Calculations on the gas-phase oxidative addition of SiH2Cl2 to CuI to form CuH(SiHCl2)I with ωB97M-V//ωB97X-D3(BJ) (remark: this method missed its lab check on transition metals' reaction enthalpies; a species has a lower, rearranged form; a species is a high-lying triplet, not what would really form) yield a reaction enthalpy at 298 K of 208.8 kJ/mol, a Gibbs energy of reaction at 100 °C and 1 bar of 251.2 kJ/mol, a Gibbs energy of reaction at 200 °C and 1 bar of 263.5 kJ/mol, a Gibbs energy of reaction at 300 °C and 1 bar of 275.7 kJ/mol and a Gibbs energy of reaction at 400 °C and 1 bar of 287.7 kJ/mol. Calculations on CH2CCHC(CH2)OH adsorbed on the Mo (111) facet with optB88-vdW//rev-vdW-DF2 (remark: the same calculation in rev-vdW-DF2 missed its lab check on binding energies) yield a harmonic free energy of adsorption at 10 Pa (200 °C) of -2.34 eV, a harmonic free energy of adsorption at 10 Pa (300 °C) of -2.02 eV and a harmonic free energy of adsorption at 10 Pa (400 °C) of -1.71 eV. Calculations on aqueous [In(C6H4O2)(OH)(H2O)3] (octahedral, singlet, ligand bound by 2 phenolic O; ligand, in any protonation state: catecholate) with ωB97M-V/SMD//B3LYP-D4 with no outer waters yield a lowest Wiberg bond order from In to the ligand's phenolic O of 0.43, a highest Wiberg bond order from In to the ligand's phenolic O of 0.44, a Wiberg bond order from In to hydroxide of 0.58, a lowest Wiberg bond order from In to water of 0.23 and a highest Wiberg bond order from In to water of 0.24. With optB86b-vdW on r²SCAN geometries, we obtain for Nb2N (space group P-31m) a formation energy of -1.05 eV/atom. When it is measured, the formation enthalpy is -255.6 kJ/mol (298.15 K, combustion bomb calorimetry). With detailed balance with unit sticking on rev-vdW-DF2, we obtain for HiPr-amd adsorbed on Al-terminated θ-CuAl2(001) (HiPr-amd: N,N'-diisopropylacetamidine) (remark: this method missed its lab check on binding energies) a log10 of the desorption rate constant in s⁻¹ (200 °C) of 1.7, a log10 of the desorption rate constant in s⁻¹ (300 °C) of 5.1 and a log10 of the desorption rate constant in s⁻¹ (400 °C) of 7.4. Calculations on niobium-doped monoclinic ZrO2, S.G. P21/c, cation-site fractions 12.5% Nb and 3.12% compensating vacancies (no applied stress, one SQS realization with cell contents Zr27Nb4O64) with DFT (r2SCAN) (remark: not checked against measurements) yield an energy relative to the polar Pca21 phase of -57.4 meV per formula unit. Calculations on methoxo(methyl)bis(methylcyclopentadienyl)hafnium adsorbed on a full inhibitor layer of acetic acid (bound by AcOH → C2H3O2* + ½ H2; 7.6 per nm²), less one molecule per cell, on bare (0001) face of ruthenium (cell footprint 1.57 nm²) with transition-state theory on r²SCAN+rVV10 (remark: not checked against measurements; with estimated vibrations) yield a log10 of the rate constant of molecular desorption in s⁻¹ (150 °C) of 12.7. Calculations on polar orthorhombic (Pca21) HfO2 with La on 6.25% of the cation sites and compensating vacancies on 1.56% of the O sites (biaxially strained (+3%) (001) film, one Hf30La2O63 special quasi-random supercell, monodomain state, direction 1 the long axis and direction 3 the polar axis, with P measured from fluorite) with DFT (LDA) (remark: not checked against measurements) yield an elastic constant C11 of 193 GPa, an elastic constant C22 of 333 GPa, an elastic constant C33 of 321 GPa, an elastic constant C23 of 101 GPa, an elastic constant C13 of 60 GPa and an elastic constant C12 of 48 GPa. With RPBE on rescaled rev-vdW-DF2 geometries, we obtain for Zr in place of one Ni atom 1.7 Å below the Ni/Si-terminated NiSi(111) surface (axes b < a < c, Zr relaxes off the site) (remark: the same calculation in rev-vdW-DF2 missed its lab check on pure metals; a whole plane shifted sideways, so it may depend on the slab's size; metastable, as a structure with a displaced host atom lies lower) a substitution energy (Zr taken from solid Zr, Ni returned to ferromagnetic solid Ni) of 0.57 eV. Calculations on one triplet O2 molecule in amorphous SiO2 of low density (at one cell's bottleneck, in a ring of 9 Si and 9 O atoms, centred 2.63 Å from the nearest atom of the undisturbed glass, closest contact O to O 2.74 Å) with rev-vdW-DF2 on r²SCAN+rVV10 geometries (remark: not checked against measurements; the glass is a bond-switching model; the search can miss sites where the gas takes an electron or reacts) yield a barrier to permeation (highest point of the easiest path through the glass, relative to the free gas) of -0.05 eV and a barrier to diffusion (highest point of the easiest path through the glass, relative to the lowest site) of 0.16 eV. With DFT-PBEsol, we obtain for the Si adatom on Si-terminated FeB-type TiSi(100) (ideal cut, lowest-energy termination) (remark: the same calculation in r2SCAN missed its lab check on pure metals' adatoms; uses lower magnetic states in which it wasn't relaxed; this ideal face wouldn't be stable in equilibrium) a migration barrier (along [010]) of 0.55 eV and a migration barrier (across [010]) of 1.50 eV. Calculations on dissociative electron capture by gaseous TeH(NCO) to give Te(NCO)⁻ and atomic hydrogen with CCSD(T)//ωB97X-D3(BJ) (remark: not checked against measurements) yield a thermochemical threshold energy at 0 K of 0.08 eV. Calculations on vacancy-mediated migration of aluminum in Si2 Ti1 (space group Fddd, No. 70) (Si-site species + V_Si pair, cell setting a < b < c, chemical-potential range cut off by elemental precipitation or spontaneous vacancies, stability against other compounds not imposed) with PBEsol on r²SCAN geometries (remark: the same calculation in r2SCAN missed its lab check; diffusion in real samples may be far faster) yield an activation energy of diffusion with equilibrium vacancies (Ti-rich) of 2.62 eV and an activation energy of diffusion with equilibrium vacancies (Si-rich) of 3.63 eV. Calculations on an unsupported 8-cation-layer (110) slab cleaved from ferroelectric o-HfO2 (Pca21) (c as the polar axis, uptake of 3 NH3 per surface in a 36 Å² cell) with one-shot HSE06 on r²SCAN+rVV10 orbitals and geometries (remark: not checked against measurements; some molecules are loosely bound and turn easily; sensitive to the arrangement of H; the k-mesh can miss a band edge) yield an ionisation energy (mean of both faces) of 5.95 eV, an electron affinity (mean of both faces) of 0.75 eV and a theoretical band gap (counting any surface states) of 5.20 eV. With r²SCAN with spin–orbit coupling, we obtain for cubic Laves phase ZrW2 (r2SCAN-relaxed structure) a mean Fermi velocity of 6.39 ×10⁵ m/s. With HSE06+D3(BJ)//r²SCAN+rVV10, we obtain for a 4-atom Ag cluster on monolayer MoS2 (lowest form found, unreacted with the surface) (remark: the same calculation in r2SCAN+rVV10 missed its lab check) a binding energy per atom against isolated adatoms (positive if bound) of 0.78 eV, a binding energy per atom against free atoms (positive if bound) of 1.63 eV and an energy to split into adsorbed clusters of 2 and 2 atoms of 1.17 eV. Calculations on an In atom (with a share of the trapped electrons; neighbours O at 2.16, 2.17, 2.18, 2.23 and 2.33 Å; nearest metal In at 3.15 Å; 2.03 Å from the defect) at an O vacancy (charge 0; the missing O was bonded to 3 In; nearest metals In at 1.9 Å, In at 2.0 Å, In at 2.3 Å, In at 3.5 Å and In at 3.8 Å) in amorphous phase of In-Ga-Zn-O with 10:1:1 cation stoichiometry with DFT (r2SCAN) (remark: such values missed their lab check, which had only other elements; a learned potential made the glass; it may ionize in a larger cell) yield a quadrupole coupling C_Q of ¹¹⁵In of 64 MHz and a field-gradient asymmetry η of 0.84. With hybrid DFT (HSE06), we obtain for interstitial O in amorphous In-Zn oxide (In:Zn = 1:3) (at a site where it rests at charge 0 as a peroxide ion, with O bonded to Zn at 1.98 Å, Zn at 2.04 Å, Zn at 2.42 Å, and O bonded to Zn at 1.98 Å, Zn at 2.04 Å) (remark: a learned potential made the glass; not checked against measurements, and a related check on crystals missed; a single hole may be bound too weakly; one site in one model) a transition level below conduction band (0/-1) of -0.41 eV, a transition level below conduction band (-1/-2) of 1.10 eV, a transition level above valence band (0/-1) of 2.48 eV and a transition level above valence band (-1/-2) of 0.97 eV. Calculations on perovskite-type CaTiO3 co-doped on the Ti sublattice with 1 Mg and 2 Ta per 8 formula units (stress-free P1 cell, most stable ordering found, pseudocubic frame with a ≤ b ≤ c, single-domain state at 0 K, strain held fixed) with DFT (LDA) (remark: the same calculation in r2SCAN+rVV10 missed its lab check; the cell is polar, so this may be a frozen ferroelectric's response; r2SCAN+rVV10 overestimates undoped CaTiO3's permittivity) yield a mean static permittivity of 116, a static permittivity along a of 133, a static permittivity along b of 164 and a static permittivity along c of 52.4. With transition-state theory on ωB97M-V//PBE0-D3(BJ), we obtain for the gas-phase reaction Cu(OiPr) → CuH + Me2CO (remark: not checked against measurements) a log10 of the high-pressure rate constant in s⁻¹ (200 °C) of 2.2, a log10 of the high-pressure rate constant in s⁻¹ (300 °C) of 4.2 and a log10 of the high-pressure rate constant in s⁻¹ (400 °C) of 5.6. With hybrid DFT (HSE06), we obtain for the hydrogen-vacancy pair (H_i–Vac_Al) in wurtzite AlN (space group P63mc, No. 186) (charge -1, spin 1/2, about Cs symmetry, nucleus: N with 3 Al at 1.87 Å, with the most spin) a principal ¹⁴N hyperfine value (smallest in size) of -8.97 MHz, a principal ¹⁴N hyperfine value (middle in size) of -8.97 MHz, a principal ¹⁴N hyperfine value (largest in size) of 98.0 MHz and a core-polarization part of the isotropic ¹⁴N hyperfine coupling of -35.4 MHz. With ωB97M-V//PBE0-D3(BJ), we obtain for the gas-phase reaction BiH2(vinyl) → BiH + C2H4 (remark: not checked against measurements; the products need a change of spin) an activation enthalpy at 298 K (one step) of 123.6 kJ/mol, a Gibbs energy of activation at 298 K and 1 bar (one step) of 125 kJ/mol, a Gibbs energy of activation at 500 K and 1 bar (one step) of 125 kJ/mol and a Gibbs energy of activation at 700 K and 1 bar (one step) of 126 kJ/mol. Calculations on gaseous Y(SMe)3 (name: tris(methanethiolato)yttrium) with ωB97M-V//ωB97X-D3(BJ) yield a S 3p share of the orbital emptied by vertical ionization of 86 %, a H 1s share of the orbital emptied by vertical ionization of 6 %, a Y 4d share of the orbital emptied by vertical ionization of 5 % and a root-mean-square radius of the orbital emptied by vertical ionization of 1.9 Å. Calculations on TiCl4 adsorbed on 4H-SiC(0001), with one OH on each top Si atom (coverage 1.02 per nm², intact) with RPBE-D3//r²SCAN+rVV10 (remark: not checked against measurements; an idealized termination) yield an adsorption energy (negative if bound) of -0.39 eV.